Computed values

Calculations on Ni7Cu2 (P-62m, hexagonal) with MACE-MPA-0 (machine-learned potential) yield a volume of 11 Å³/atom. Calculations on CaCu2Ga (R-3m, rhombohedral) with PBEsol+D3(BJ) yield a volume of 18 Å³/atom. With HSE06, we obtain for Sc3PdNi2 (P4/mmm, tetragonal) a volume of 16 Å³/atom. With LAK, we obtain for chalcopyrite magnesium silicon nitride (-2.4% isotropic strain within the (001) plane) a volume of 10 Å³/atom. Calculations on BaAs2O6 (C2/c, monoclinic) (-0.75% uniaxial strain parallel to [001]) with SevenNet-0+D3(BJ) (machine-learned potential) yield a volume of 14 Å³/atom. With MACE-MPA-0 (machine-learned potential), we obtain for Hf2V3Co (R-3m, rhombohedral) (under 10 GPa) a volume of 15 Å³/atom. Calculations on Al4AsSb3 (Fmm2, orthorhombic) with r2SCAN yield a volume of 28 Å³/atom. In experiments on unstrained SiSe2 (Ibam), the volume is 28.25 Å³/atom (diffraction). With r2SCAN+rVV10, we obtain for SiSe2 (P-3m1) (+1.5% biaxial strain in the (0001) plane) a volume of 22 Å³/atom.